Simulation summary

| compound | symmetry | system | lab value | functional | remark | result |
|---|---|---|---|---|---|---|
| scandium niobium oxide ScNbO$_4$ | No. 115 | under 5 GPa | - | SevenNet-0 (machine-learned potential) | - | cell volume per atom 10.4 A^3/atom |
| cubic SrTiO$_3$ | - | under uniaxial strain of +1.6% in the [111] direction | unstrained SrTiO3 (cubic perovskite, Pm-3m): smallest direct gap 3.75 eV (Γ-Γ) | PBEsol0 | - | calculated smallest valence-to-conduction band gap at the same k-point 4.277 eV |
| strontium indium vanadium oxide SrInVO$_4$ | No. 107 | - | - | r2SCAN | - | cell volume per atom 13.1 A^3/atom |
| SnSi3O8 | Cmmm | - | - | PBEsol | - | calculated smallest valence-to-conduction band gap at the same k-point 3.325 eV |
| Cd$_3$CoSe$_2$S$_2$ | No. 38 | collinear AFM, moments changing sign from one (001) plane to the next | - | PBE | - | net magnetic moment μ 0.00 Bohr magnetons per atom |
| MnS2 | Pnnm | - | MnS2 (Pa-3): volume 18.76 Å³/atom (diffraction) | PBEsol | not the ground state | cell volume per atom 13.4 A^3/atom |
| Tl$_8$C$_4$Te$_2$SeS | No. 160 | (11$\bar{2}$0) in-plane biaxial strain of +1% | - | PET-OMat-S+D3(BJ) (machine-learned potential) | - | strain energy 1.546 meV per atom; mean biaxial stress (tension positive) 0.973 GPa |
| lithium fluoride LiF | No. 225 | under uniaxial strain of -1% in the [001] direction | unstrained LiF (Fm-3m): volume 8.17 Å³/atom (diffraction) | MACE-MPA-0 (machine-learned potential) | - | cell volume per atom 8.6 A^3/atom |
| Ga2AlP3 | Cm | - | - | MACE-MPA-0 (machine-learned potential) | - | ΔE$_f$ -0.49 eV/atom |
| CuAlNBr | I212121 | - | - | PBE | - | hole eff. mass (directional harmonic avg.) 1.187 m_e |
| sodium tantalum oxide NaTa$_3$O$_8$ | No. 59 | under uniaxial strain of -1.2% in the [010] direction | - | PBEsol | - | effective mass of electrons 1.05 m_e |
| Fe-Co-Pt-Ni compound FeCoPtNi | No. 47 | under uniaxial strain of -1% in the [010] direction | - | PBEsol | - | electronic density of states near the Fermi level (within about 0.2 eV) 0.715 states/eV per atom; spin polarisation near the Fermi level -40.54 %; largest local magnetic moment (spin contribution) 2.838 μ_B; strain energy 0.675 meV per atom; σ (uniaxial, tension positive) -1.718 GPa |
| ZrGeSi$_2$O$_8$ | No. 12 | - | - | PBEsol | - | hole eff. mass (directional harmonic avg.) 1.496 m_e |
| HfSSe | No. 156 | - | - | PBE+D3(BJ) | - | polycrystalline shear modulus in the Voigt-Reuss-Hill approximation 27.39 GPa; Young's modulus (Voigt–Reuss–Hill average) 66.36 GPa; c$_{11}$ 132.9 GPa; c$_{12}$ 25.64 GPa; c$_{13}$ 8.67 GPa |
| AgSn2 | Fm-3m | on the lattice of IrSn2 | - | PBE | doubtful | electronic density of states near the Fermi level (within about 0.2 eV) 0.461 states/eV per atom; Fermi velocity averaged over the Fermi surface 11.12 10⁵ m/s |
| tin silicide SnSi$_5$ | No. 156 | - | - | GFN1-xTB (tight binding) | - | c$_{44}$ 30.08 GPa; Poisson's ratio (Voigt–Reuss–Hill average) 0.300; Vickers hardness H$_V$ from an empirical formula 5.303 GPa; v$_L$ (polycrystal) 6.335 km s⁻¹; transverse sound velocity v$_t$ of the polycrystalline aggregate 3.384 km s⁻¹; θ$_D$^el 393.6 K |
| SnGeO2 | Cmc21 | - | - | vdW-DF-cx | - | hole eff. mass (directional harmonic avg.) 1.074 m_e |
| BaCaTi2O6 | I4mm | - | - | PBE | doubtful | c-axis length 8.820 Å |
| Ag-In-Sn compound AgInSn | No. 216 | - | - | PBEsol | - | volumetric mass density 7.454 g/cm3; mean NN distance 2.912 Å; lattice parameter a 6.726 Å; mean distance d$_{avg}$ of the 4 nearest atoms from the Ag site 2.912 Å |
| lead hafnium zirconium oxide Pb$_2$HfZrO$_6$ | No. 123 | - | - | PBEsol | doubtful | effective mass of electrons 0.26 m_e |
| wurtzite AlSb | - | - | AlSb (F-43m): volume 28.86 Å³/atom (diffraction) | PBE+D3(BJ) | - | cell volume per atom 29.2 A^3/atom |
| SnCdSTe | No. 160 | at the lattice parameters of SnGeSTe | - | LDA | doubtful | electronic density of states near the Fermi level (within about 0.2 eV) 0.131 states/eV per atom |
| Ga2Al2N3P | P3m1 | - | - | PBE | - | electronic density of states near the Fermi level (within about 0.2 eV) 0.057 states/eV per atom |
| niobium vanadium oxide NbVO$_5$ | No. 31 | - | - | PET-OMAD-S (machine-learned potential) | - | cell volume per atom 13.0 A^3/atom |